When Sn2ZrO4 (P42/mbc, #135) is calculated with B3LYP, the incompressibility is 57 GPa.
When ZrRhAl5 (P4/mmm, #123) is calculated with DFT-PBEsol, the incompressibility is 121 GPa.
When Ag2CaGe (Fm-3m, #225) is calculated with HSEsol, the incompressibility is 69 GPa.
We ran MACE-MPA-0 (machine-learned potential) on Gd2Zn2In (P4/mbm, #127) and found that its incompressibility is 58 GPa.
We ran DFT-PBEsol on NiAl2B2 (P4/mbm, #127) and found that its incompressibility is 191 GPa.
When NbS2 (P63/mmc, #194) (started as P63/mmc) is calculated with r²SCAN+D3(BJ), the incompressibility is 52 GPa. In experiments on NbS2 (3-layer polytype, R3m), the bulk modulus is 57 GPa (powder X-ray diffraction in a diamond anvil cell to 14 GPa).
When In2Ga2Bi2AsSb (C2) is calculated with PET-OMat-S (machine-learned potential), the incompressibility is 37 GPa.
We ran MACE-MPA-0 (machine-learned potential) on Sr2NiCuAs2 (P-6m2, #187) and found that its incompressibility is 60 GPa.
We ran MACE-MPA-0 (machine-learned potential) on ZrCo3Ge2Si2 (Pm, #6) and found that its incompressibility is 134 GPa.
When Ca5PdAg4 (P4/mmm) is calculated with PET-OMAD-S (machine-learned potential), the incompressibility is 44 GPa.
When Ti4AlN4 (I4/m, #87) is calculated with GFN1-xTB (tight binding), the incompressibility is 201 GPa.
We ran PET-OMat-S (machine-learned potential) on NbTa2Fe3 (P4/mmm, #123) and found that its incompressibility is 199 GPa.
When HgMg3Se3Te (P3m1) is calculated with DFT-PBEsol, the incompressibility is 44 GPa.
We ran DFT-PBEsol on Mg2NbN3 (C2/c, #15) (on the lattice of Mg2SbN3) and found that its incompressibility is 125 GPa.
We ran DFT-r2SCAN on NaSrSbCl6 (P312, #149) and found that its incompressibility is 20 GPa.
We ran EAM (force field) on Ti2AuAg (Pmm2) and found that its incompressibility is 122 GPa.